DFT results

* KI [Pm-3m], +2.4% biaxial strain in the (110) plane: PET-OMAD-S+D3(BJ) (machine-learned potential) E(ε) − E(0) 3.678 meV per atom, mean biaxial stress (tension positive) 0.647 GPa
* Al5GaN6 [R3, No. 146]: SevenNet-l3i5+D3(BJ) (machine-learned potential) Hill-averaged shear modulus G_H 112.2 GPa, VRH Young's modulus 283.5 GPa, elastic stiffness constant C11 364.1 GPa, elastic stiffness constant C12 142.9 GPa, elastic stiffness constant C13 106.6 GPa, elastic stiffness constant C33 361.3 GPa
* HfSi3C2Ge2 [P3m1, No. 156]: PW91 calculated band gap 0.00 eV
* Rh6ScC2Se2 [Pm, No. 6], (010) biaxial strain, ε = +3%: GGA-PBEsol lattice parameter a 7.345 Å, lattice parameter b 3.084 Å, c 7.393 Å, ρ 8.914 g cm⁻³, mean nearest-neighbour distance 2.137 Å, shortest Sc–neighbor distance in the first coordination shell 2.441 Å
* Zn2SnMgO4 [P3m1, No. 156]: GGA-PBE (remark: without LO-TO splitting) highest phonon wavenumber at q = 0 (without LO–TO splitting) 528 1/cm
* InGaSb2 [P3m1], +1.5% uniaxial strain along [1-100]: PET-OMAD-S (machine-learned potential) wavenumber of the lowest-lying optical phonon at the Brillouin zone centre (negative if imaginary) 33.72 1/cm
* ZrNbP [Pnma], -2.4% biaxial strain in the (001) plane: PET-MAD-S 1.6 (machine-learned potential) atomic volume 16.6 Å3/atom [measured: unstrained ZrNbP (Pnma): volume 17.08 Å³/atom (diffraction)]
* IrRhAl2 [P4/mmm], +1% biaxial strain in the (001) plane: r²SCAN atomic volume 13.5 Å3/atom
* MoWSe2Te2 [P-6m2, No. 187], (0001) biaxial strain, ε = +0.5%: GLLB-SC calculated minimum direct energy gap 0.398 eV
* WNb2VO8 [Pm]: LDA (remark: doubtful: it includes the strain energy of another functional's geometry) E_form -2.79 eV/atom
* Ge2TeSe, two-dimensional crystal, uniaxial strain ε_xx = +1%, x ∥ shortest lattice vector: rSCAN (remark: doubtful) ionization potential (IP) 4.60 eV
* Al3P2As [Imm2]: GGA-PBEsol (remark: without LO-TO splitting) highest phonon wavenumber at q = 0 (without LO–TO splitting) 431 1/cm
* MnB2 (manganese diboride) [P6/mmm, No. 191], (11-20) biaxial strain, ε = -2.4%: AM05 (remark: not the ground state) magnetic moment 0.57 μ_B/atom [measured: unstrained MnB2 (AlB2 type, P6/mmm): saturation moment per atom 0.0833 μB (bulk magnetic measurements)]
* wurtzite zinc telluride: GGA-PBE (remark: without LO-TO splitting) highest phonon wavenumber at q = 0 (without LO–TO splitting) 171 1/cm [measured: ZnTe (zinc blende, F-43m): highest zone-centre phonon 177 cm⁻¹ (single crystal, 300 K, off-resonance Raman)]
* Na [Im-3m]: MACE-MPA-0 (machine-learned potential) Hill-averaged shear modulus G_H 2.60 GPa, VRH Young's modulus 6.97 GPa, elastic stiffness constant C11 8.15 GPa, elastic stiffness constant C12 6.91 GPa, elastic stiffness constant C44 6.01 GPa, ν_VRH 0.341 [measured: shear modulus 2.53 GPa, Young's modulus 6.8 GPa (bcc), C11 7.4 GPa (single crystal, 293 K), C12 6.3 GPa (cubic, single crystal, 298 K, adiabatic), C44 4.19 GPa (single crystal, 299 K, low reliability), Poisson's ratio 0.342 (bcc)]
* GaIn2LuO6 [R3, No. 146]: GGA-PBE electron effective mass 0.26 m₀